Within DFT (LDA), ordered ZrSi<sub>0.75</sub>Ge<sub>1.25</sub> (space group Cm) (remark: doubtful: it includes the strain energy of another functional's geometry) is found to have a formation enthalpy of -0.67 eV/atom. Within DFT-PBEsol, ordered Cd<sub>0.4</sub>Zn<sub>0.6</sub>S<sub>0.4</sub>Se<sub>0.6</sub> (space group Imm2) (uniaxial [010] strain of -0.75%) is found to have a cell volume per atom of 23.1 Å^3/atom. Cs1 I2 K2 O1 Rb1 (space group I4mm) was studied in SCAN+rVV10, where its calculated VBM–CBM gap equals 1.70 eV. Au1 Sb1 Sn2 (space group R-3m) (ε<sub>biax</sub> = +2% in the (0001) plane) was studied in DFT-HSE06, where its lowest optical-branch frequency at the BZ center (negative for an imaginary mode) equals 58.43 1/cm. Measurements on unstrained AlAs (zinc blende, F-43m) find a highest zone-centre phonon of 363 cm⁻¹ (Raman). Within DFT (LDA), NiAs-type AlAs (uniaxial [0001] strain of +1%) (remark: without LO-TO splitting) is found to have a highest phonon wavenumber at q = 0 (without LO–TO splitting) of 379 1/cm. Within DFT-PBEsol, As2 Cu1 Mn2 O8 (space group P-1) (same cell size and shape as CuZn<sub>2</sub>As<sub>2</sub>O<sub>8</sub>) is found to have a lowest optical-branch frequency at the BZ center (negative for an imaginary mode) of 87.62 1/cm. Within DFT (LDA), Al3 La1 Mg4 (space group P4/mmm) is found to have a N(E) within ~0.2 eV of E<sub>F</sub> of 0.388 states/eV per atom. Ga2 Ir2 Sc1 (space group I4/mmm) was studied in MACE-MPA-0 (machine-learned potential), where its Voigt–Reuss–Hill shear modulus equals 38.66 GPa, its E<sub>VRH</sub> equals 106.3 GPa, its elastic tensor component C<sub>11</sub> equals 173.7 GPa, its elastic tensor component C<sub>12</sub> equals 118.6 GPa, its elastic tensor component C<sub>13</sub> equals 119.3 GPa and its elastic tensor component C<sub>33</sub> equals 213.6 GPa.